Computed values

AlInN4Sc2 (space group P4/mmm, no. 123), (110) face, 6.7 Å film by PBEsol -> ionization energy 3.95 eV
AsS4Sc (space group I-4, no. 82) by r2SCAN+D3(BJ)-ATM -> calculated band gap 1.52 eV
SeTe7TiZr3 (space group P3m1, no. 156), neutral vacancy on the zirconium sublattice (site 3 of 3), 36-atom cell by r2SCAN+SOC -> density of states within about 0.4 eV of the Fermi level 0.432 states/eV per atom
NbS2 (space group Cmcm, no. 63) by HSE06+D3(BJ) -> calculated band gap 0.00 eV; vs experiment: NbS2 (P63/mmc): band gap 0 eV (a metal, no gap)
Ag3AuSe2 (space group R32, no. 155), (10-10) face, 8.4 Å film by LDA -> electron affinity 5.21 eV
CoIr2RhY2 (space group C2/m, no. 12) by r2SCAN -> longitudinal speed of sound in a polycrystal 4.877 km/s, transverse speed of sound in a polycrystal 2.477 km/s, elastic Debye temperature 321.7 K
Ga6PSb5 (space group Pmm2, no. 25), aluminum-for-gallium substitution (site 3 of 4), 1 in 24 by SOGGA11 (remark: doubtful: it includes the strain energy of another functional's geometry) -> substitution energy -0.38 eV
Cs2I6Th, (111) film, about 14 Å thick (on the ordered crystal's own axes), with Br for the outermost I by HSE06 -> calculated band gap 4.37 eV
α-CNb2 (space group Pnma, no. 62), manganese-for-niobium substitution (site 2 of 2), 1 in 16 by PBEsol -> density of states within about 0.4 eV of the Fermi level 0.471 states/eV per atom, spin polarisation near the Fermi level -0.23 %, net spin moment of the cell 0.948 μB, largest spin moment on one atom 1.164 μB
Fr2Cs2CuBr3 (space group Cmmm) by r2SCAN -> energy of formation -1.41 eV/atom
Ti4P5 (space group I4/m) by r2SCAN -> reflectance at 589 nm 48.45 %, refractive index at 589 nm 3.463, extinction coefficient at 589 nm 2.637, refractive index at 193 nm 1.513, extinction coefficient at 193 nm 1.793
B2O6U, beryllium-for-boron substitution in a sheet, 1 in 6 by r2SCAN (remark: doubtful: the cell isn't fully relaxed) -> ionization energy 8.20 eV
MoSSe (space group Pmma, no. 51), sheet, 2 layers by r2SCAN+D3(BJ) -> ionization energy 5.43 eV
Mo2S8WZr (space group P-6m2, no. 187), chromium-for-molybdenum substitution, 1 in 6 by rVV10 -> substitution energy 0.96 eV
Li2HOCl (space group P4mm) by TASK -> hole mass (harmonic mean over directions) 1.530 m_e
B5N4P (space group I-4m2, no. 119) by r2SCAN -> energy of formation -0.84 eV/atom
In5Ga3Te8 (space group I4/mmm), neutral Ga-on-Te antisite (next to 1 Ga and 5 In), 32-atom cell, from the pure elements by LDA (remark: doubtful: it includes the strain energy of another functional's geometry) -> defect formation energy 1.20 eV
CuIr2Sc3 (space group P4/mmm, no. 123) by r2SCAN -> energy of formation -0.87 eV/atom
In3Cu2Co2Sb3 (space group P3m1), (11-20) surface, 4.1 Å film by HSE06 -> density of states within about 0.2 eV of the Fermi level 0.407 states/eV per atom
Fe2Ni7 (space group P-31m, no. 162), (0001) face, 18.1 Å film by WC -> calculated band gap 0.00 eV
orthorhombic BaCu2Se2, (010) face, 8.3 Å film by HISS -> calculated smallest direct gap 2.170 eV; vs experiment: bulk BaCu2Se2 (Pnma): band gap 1.63 eV (diffuse reflectance)
MoS3Se5W3 (space group P3m1, no. 156), neutral vacancy on the sulfur sublattice (site 3 of 3), 36-atom cell by r2SCAN -> calculated widest gap near the Fermi level 0.234 eV, calculated gap between filled and empty levels 0.078 eV
In2PdPt2SnY3 (space group Amm2, no. 38), (010) face, 13.3 Å film by r2SCAN -> surface energy 1.52 J/m2
Al3IrMg2 (space group P63/mmc, no. 194), neutral iridium-on-aluminum antisite, 36-atom cell by HSE06 -> density of states within about 0.4 eV of the Fermi level 0.332 states/eV per atom
As4MoV (space group Cm, no. 8), (010) face, 8.2 Å film by LDA (remark: doubtful: it includes the strain energy of another functional's geometry) -> surface energy 1.77 J/m2
BiCl6CuTl (space group C2, no. 5), (100) face, 3.5 Å film by r2SCAN -> net moment 0.11 μB/atom
AlCo2Ir2MgTi2 (space group P-4m2, no. 115), zinc-for-aluminum substitution, 1 in 4 by PET-OMat-S (machine-learned potential) -> substitution energy 1.13 eV
CsN4RbV2 (space group F-43m, no. 216) by rMS-RPBEl -> mean electron mass 0.25 m_e
CdCl6CrTl (space group P312, no. 149), (11-20) face, 6.5 Å film by MACE-MPA-0 (machine-learned potential) -> surface energy 0.13 J/m2
Ta5Ru (space group P4/mmm), (110) surface, 11.3 Å film by HSEsol+SOC -> work function 4.80 eV
Cu2GeS3 (space group Cmc21, no. 36), (110) face, 11.1 Å film by LDA -> electron affinity 4.58 eV
Br6K2SnSr (space group R3, no. 146), neutral potassium self-interstitial, 30-atom cell by PBEsol -> net spin moment of the cell 1 μB, largest spin moment on one atom 0.208 μB